formula; symmetry; system; method; remark; result; expt.
AlGaSi₂As₂; No. 186; -; r2SCAN+rVV10; -; mean atomic volume 21.8 Å³ per atom; -
LaP₃N₆; No. 61; -; r2SCAN; -; formation energy from the elements -0.95 eV/atom; -
B-type scandia; No. 12; -; r2SCAN; -; high-frequency dielectric constant ε∞ (r2SCAN) 4.63; Sc2O3 (Ia-3): electronic permittivity = 4 (square of refractive index)
CaCo2Zn2; I4/mmm; -; r2SCAN; -; "maximum local moment m_max 1.60 μ_B; net magnetization 0.00 T; magnitude of the spin polarization at the Fermi level 0.00 %; FM stabilisation energy against the most favourable competing order -8 meV per magnetic atom"; -
SiO2; Cc; (110) surface; r2SCAN; -; surface energy per unit area 1.34 J m⁻²; SiO2 (amorphous): mean surface energy = 0.27 J/m² (surface enthalpy)
WTc3; P42/mmc; (100) surface; r2SCAN; -; surface energy per unit area 2.97 J m⁻²; -
Au (gold); No. 147; -; r2SCAN; -; "theoretical density 18.56 g cm⁻³; signed distance to the hull of all other phases (positive above) 19 meV atom⁻¹; cohesive energy per atom 3.40 eV/atom; total DOS at the Fermi energy 0.27 per eV per atom"; "Au (fc cubic, Fm-3m): density = 19.3 g/cm³ (293 K); Au (fcc, Fm-3m): cohesive energy = 3.81 eV per atom"
Ga₁₂PtTb₄; No. 229; -; r2SCAN; -; mean atomic volume 18.5 Å³ per atom; -
InNaSb₂; No. 4; -; r2SCAN+rVV10; -; formation energy from the elements -0.27 eV/atom; -
Bi₃Cd; No. 229; -; r2SCAN+rVV10; -; "shear modulus G 16 GPa; Young's modulus 45 GPa"; -
W₂Si₃O₁₂(100) surface; No. 60; -; r2SCAN; -; surface energy per unit area 1.15 J m⁻²; -
InKSb₃P; No. 62; -; HSE06; -; theoretical Eg^dir 0.92 eV; -
V₈Pt₁₃O₄₂; No. 12; -; r2SCAN+U; -; "theoretical density 8.71 g cm⁻³; signed distance to the hull of all other phases (positive above) 42 meV atom⁻¹"; -
Al₆TiSc; No. 225; -; r2SCAN; -; bulk modulus B 104 GPa; -
InSn4Sb5; R3m; -; r2SCAN+rVV10, from the optical spectrum; -; intraband plasma frequency 5.09 eV; -
Nb₃Ta₃Ce₂S₁₂; No. 189; temperature: 300; r2SCAN; without scattering by spins; "phonon thermal conductivity κph in the direction where it is highest, from the Boltzmann equation with r2SCAN at 300 K 13.77 W/(m·K); direction-averaged phonon thermal conductivity of the isotopically pure crystal at 300 K from the Boltzmann transport equation with r2SCAN 10.48 W/(m·K); κph,a (300 K, r2SCAN BTE) 13.77 W/(m·K); b-axis lattice thermal conductivity at 300 K from the Boltzmann transport equation with r2SCAN 13.77 W/(m·K); c-axis lattice thermal conductivity at 300 K from the Boltzmann transport equation with r2SCAN 3.51 W/(m·K)"; -
Hg₂Pt; No. 164; -; optB86b-vdW; -; mean atomic volume 19.1 Å³ per atom; Hg2Pt (P4/mmm): volume = 21.33 Å³/atom (diffraction)
W₂K₃O₇(001) surface; No. 139; -; r2SCAN+rVV10; -; surface energy per unit area 0.32 J m⁻²; -
HgP2; I4122; -; r2SCAN+rVV10; -; formation energy from the elements 0.02 eV/atom; -
H₁₂B₃P₂N; No. 38; -; r2SCAN+rVV10; -; mean atomic volume 8.8 Å³ per atom; -
BiCs₄Sb₃; No. 2; -; Boltzmann equation in r2SCAN; -; "relative coherence contribution to the lattice thermal conductivity at 300 K (BTE, r2SCAN) 21.00 %; r2SCAN Boltzmann-transport lattice thermal conductivity anisotropy (highest/lowest direction) at 300 K 1.75; lowest principal lattice thermal conductivity at 300 K from the phonon Boltzmann equation with r2SCAN force constants 0.25 W/(m·K); average phonon broadening relative to mode frequency at 300 K from the BTE with the r2SCAN functional 5.00 %; r2SCAN direction-averaged lattice thermal conductivity κL at 300 K 0.34 W/(m·K)"; -
AlMnLiF₆(30-32) surface; No. 150; -; r2SCAN+U; -; surface energy per unit area 0.74 J m⁻²; -
Ni₂La₂O₅; No. 15; -; r2SCAN+U; -; formation energy from the elements -2.55 eV/atom; -
CrF₂ (chromium(II) fluoride); No. 61; -; r2SCAN+U; -; bulk modulus B 57 GPa; -
chalcopyrite copper iron selenide; -; -; Boltzmann equation in r2SCAN; without scattering by spins; "r2SCAN Boltzmann-transport lattice thermal conductivity anisotropy (highest/lowest direction) at 300 K 1.03; lowest principal lattice thermal conductivity at 300 K from the phonon Boltzmann equation with r2SCAN force constants 7.69 W/(m·K); directionally averaged lattice thermal conductivity κL at 300 K from the r2SCAN phonon BTE 7.76 W/(m·K)"; -
Sn₄BiPTe₄(001) surface; No. 62; -; r2SCAN; perhaps lowered by a distortion; surface energy per unit area 0.15 J m⁻²; -
BS (boron monosulfide); No. 194; carriers: holes, per-atom: 0.1; r2SCAN; -; "superconducting Tc at 0.1 holes/atom (r2SCAN) 2.3 K; anisotropic Tc at a doping of 0.1 holes per atom (r2SCAN) 2.7 K; EPC constant λ at a p-type doping level of 0.1 holes/atom (r2SCAN) 0.42; ω_log (r2SCAN, 0.1 holes/atom) 41.4 meV"; -
HfF₄ (hafnium tetrafluoride); No. 139; (102) face; r2SCAN+rVV10; -; surface energy per unit area 0.45 J m⁻²; -
NdSBr; No. 14; -; r2SCAN; 4f moments left out; total magnetic moment per atom 0.00 μB/atom; -
BiSnSb₂; No. 160; -; r2SCAN; -; mean atomic volume 32.0 Å³ per atom; -
Fe7Ga5Al19; R3; temperature: 300; Boltzmann equation in r2SCAN; -; "r2SCAN direction-averaged lattice thermal conductivity κL at 300 K 1.2 W/(m·K); lowest principal lattice thermal conductivity at 300 K from the phonon Boltzmann equation with r2SCAN force constants 1.20 W/(m·K); r2SCAN Boltzmann-transport lattice thermal conductivity anisotropy (highest/lowest direction) at 300 K 1.00; average phonon broadening relative to mode frequency at 300 K from the BTE with the r2SCAN functional 3.82 %; relative coherence contribution to the lattice thermal conductivity at 300 K (BTE, r2SCAN) 55.88 %"; -
Zn₂Sb₃As; No. 14; -; r2SCAN; -; Young's modulus 66 GPa; -